Computed values

## Bi$_2$OSe$_2$ (space group C2/m, #12)
HLE16 results
calculated smallest direct gap: 1.448 eV

## Zr6CoSe2 (space group P-62m)
mBEEF results
density of states within about 0.2 eV of the Fermi level: 0.572 states/eV per atom

## ordered NbS$_{0.75}$Se$_{1.25}$ (space group P3m1, #156), under uniaxial strain of -2.4% in the [1$\bar{1}$00] direction
HISS results
density of states within about 0.4 eV of the Fermi level: 0.590 states/eV per atom

## B20 PtAl (space group P2$_1$3, #198), [110]–[001] shear strain: +1.5%
EAM (force field) results
energy relative to the unstrained cell: 0.219 meV/atom
shear stress: 0.316 GPa

## ZrWAg intermetallic (space group P4/nmm, #129)
HSE06 results
calculated band gap: 0.00 eV

## wurtzite indium antimonide, -4.5% isotropic strain within the (0001) plane
HSE06 results
calculated band gap: 0.34 eV
measured: unstrained InSb (F-43m): band gap 0.17 eV (298 K)

## La$_4$PAsSb$_2$ (space group P2/m, #10), under uniaxial strain of +1% in the [001] direction
PBEsol results
volume: 30.5 Å³/atom

## Ba$_2$ZnO$_3$ (barium zinc oxide) (space group Cmc2$_1$, #36)
rev-vdW-DF2 results
remark: doubtful: it includes the strain energy of another functional's geometry
formation energy: -2.39 eV/atom

## TaRuRhGa intermetallic (space group F$\bar{4}$3m, #216), constrained to the ZrRuRhGa lattice
HISS results
lowest optical phonon at the zone centre (negative if imaginary): 121.4 cm⁻¹

## hcp silver, +1% isotropic strain within the (11$\bar{2}$0) plane
PET-OMat-S (machine-learned potential) results
volume: 18.0 Å³/atom
measured: unstrained Ag (P63/mmc): volume 17.81 Å³/atom (diffraction)

## BaAuZnGe$_2$ (barium gold zinc germanide) (space group I4mm, #107)
LDA results
formation energy: -0.48 eV/atom

## Pd3Au3Cu3InSn2 (space group P-1)
PET-MAD-S 1.6 (machine-learned potential) results
shear modulus (Hill average): 31.16 GPa
Young's modulus (Hill average): 86.06 GPa
highest zone-centre vibration of the computed cell: 190.3 cm⁻¹
energy of mixing from PdAuCuIn and PdAuCuSn in the Pmmm structure: 1.644 meV/atom
Poisson's ratio (Hill average): 0.381
longitudinal speed of sound in a polycrystal: 3.617 km/s